First-principles data

1. Cs2CuNbSe4 (space group Fddd): vdW-DF3-opt2 length of lattice vector a 5.779 Å, length of lattice vector b 14.386 Å, lattice parameter c 25.109 Å; vs expt.: a = 5.804, b = 14.486, c = 25.418 Å (293 K, diffraction, on the paper's own axes)
2. Fe2Ge3 (space group P-4c2): optB86b-vdW length of lattice vector a 5.504 Å, lattice parameter c 8.930 Å; vs expt.: a = 5.599, c = 8.953 Å (single crystal, 298 K, single-crystal X-ray diffraction)